Ba3SrTa2O9 (No. 164) by hybrid DFT (HSE06) => computed minimum direct band gap 5.125 eV
WHfSi2 (No. 11) by optPBE-vdW => cell volume per atom 16 Å³ per atom
B4PAs2Sb (No. 25), -0.5% biaxial strain parallel to (100) by SCAN+rVV10 => ΔE vs. the undeformed cell 0.844 meV/atom, mean in-plane stress (negative in compression) -1.858 GPa
HfTi5C3N3 (P4mm) by hybrid DFT (HSE06) => computed VBM–CBM gap 0.0 eV
Rb2ZrCl2I4 (No. 12), +1% biaxial strain parallel to (001) by hybrid DFT (HSE06) (remark: without LO-TO splitting) => highest phonon wavenumber at q = 0 (without LO–TO splitting) 306 cm⁻¹
Tl2O2ClI (No. 25), +1.2% biaxial strain parallel to (001) by HSE06+D3(BJ) => computed VBM–CBM gap 0.7 eV
CaRu2GeAs (I4mm) by DFT (PBEsol) => (ρλ)_ab 19.22 10⁻¹⁶ Ω m², c-axis resistivity scaling figure of merit (ρ0λ) 11.78 10⁻¹⁶ Ω m², Poisson's ratio from the Hill-averaged bulk and shear moduli 0.281, longitudinal sound speed in the polycrystalline material 5.251 km/s, isotropic aggregate VS 2.897 km/s, elastic Debye temperature θD 369.2 K
CdPbGeO4 (No. 26), (100) in-plane biaxial strain of +1.6%, no out-of-plane cell relaxation by hybrid DFT (HSE06) (remark: doubtful) => computed VBM–CBM gap 0.3 eV
MgZn2O3 (No. 139), external pressure of 6 GPa by DD-RSH-CAM => computed minimum direct band gap 5.893 eV; vs measured: MgZn2O3 (alloy, P63mc): band gap = 3.99 eV (film, optical transmission)
Zr4PdAu (No. 123) by DFT (r2SCAN) => lowest optical phonon frequency at Γ (imaginary shown as negative) 61.42 cm⁻¹
nickel metasilicate (NiSiO3) (No. 148), uniaxial [0001] strain of -1.5% by DD-RSH-CAM => maximum local spin moment 1.838 μ_B
ScInS3 (P21/m), -0.75% uniaxial strain along [010] by HSE06+D3 => cell volume per atom 25 Å³ per atom
Rh3NiGa2 (No. 164) by hybrid DFT (HSE06) (remark: without LO-TO splitting) => highest phonon wavenumber at q = 0 (without LO–TO splitting) 248 cm⁻¹
ZrWSe3Te (No. 156) by r²SCAN+rVV10 => mass per unit volume 7.359 g/cm^3, average distance from each atom to its closest neighbor 2.647 Å, cell parameter a 3.627 Å, unit cell dimension c 12.67 Å, ⟨d⟩ from the W site to its 6 NNs 2.663 Å
Ta2Fe3Mn (No. 166) by PBEsol+SOC => computed VBM–CBM gap 0.0 eV
Ba2Te2SeS (No. 1), -1.2% biaxial strain parallel to (001) by PET-OMat-S (machine-learned potential) => lowest optical phonon frequency at Γ (imaginary shown as negative) 28.69 cm⁻¹
lanthanum indate (LaInO3) (No. 194), +2.4% biaxial strain parallel to (0001) by HSE06+BSE => refractive index n at 589 nm with electron-hole interaction 2.120
MoNi2 (No. 15) by DFT (PBEsol) => electrical resistivity at 300 K 27 uOhm cm
Sn3ZnSe4 (No. 38), using the Cd3ZnSe4 cell parameters by DFT (PBEsol) => average DOS within approximately ±0.2 eV of the Fermi level 0.277 states/eV per atom
ScSeF (No. 12), using the InSeF cell parameters by r²SCAN+D3(BJ) => lowest optical phonon frequency at Γ (imaginary shown as negative) 76.17 cm⁻¹
chalcopyrite-type zinc tin phosphide, (001) in-plane biaxial strain of +2%, no out-of-plane cell relaxation by PET-OMat-S+D3(BJ) (machine-learned potential) => ΔE vs. the undeformed cell 8.408 meV/atom, mean in-plane stress (negative in compression) 2.875 GPa
Zr2RhGe (P21/m) by SevenNet-0 (machine-learned potential) => E_f -0.8 eV per atom
Cs2KI3 (P-3m1) by DFT (r2SCAN) => conduction-band effective mass 0.35 m_e
ordered Hg0.5Zn0.5Te (No. 115), +3% biaxial strain parallel to (001) by DFT (PBEsol) => cell volume per atom 32 Å³ per atom
Sc4Co (No. 87) by DFT (PBEsol) => bulk modulus B 66 GPa
Y2AlGaW2O12 (No. 147) by DFT-LDA => computed VBM–CBM gap 3.1 eV
Pb4CGe3 (No. 115), +1.5% biaxial strain parallel to (001) by hybrid DFT (HSE06) => computed VBM–CBM gap 0.0 eV
PbAg2SiSTe3 (No. 8) by r²SCANh+SOC => computed minimum direct band gap 1.263 eV
Y2TeSeF2 (C2/m), +1% biaxial strain in the (010) plane, other dimensions held by GLLB-SC => computed minimum direct band gap 2.017 eV
ordered Hg0.5Zn0.5Se (No. 115) by DFT-LDA => E_f -0.4 eV per atom
InSbSe3 (Cmc21), +1.5% uniaxial strain along [100] by HSE06+D3(BJ) => computed VBM–CBM gap 0.6 eV; vs measured: unstrained InSbSe3 (Pnma): band gap = 0.92 eV (optical measurement)
ErPt5 (No. 191) by DFT (PBEsol) => degree of spin polarisation around EF -58.56 %, maximum local spin moment 2.538 μ_B